Calculated properties

Calculations on GaB₃P₄ (Amm2) (ordered, space group Imm2) with PBEsol yield a formation energy from the elements of -0.2 eV per atom.
With PBEsol, we obtain for SnBi₂Se₄ (Cccm) a relative energy vs. I4̄m2 ordering of -8.453 meV per atom.
With PBEsol, we obtain for CoCu₃ (Pm3̄m) a V/N of 11 Å^3/atom.
In experiments on GaP (P63mc), the band gap is 2.19 eV (nanostructure, film, 10 K, photoluminescence excitation). Calculations on wurtzite GaP with PBE yield a calculated lowest direct band-gap energy E_dir of 1.288 eV.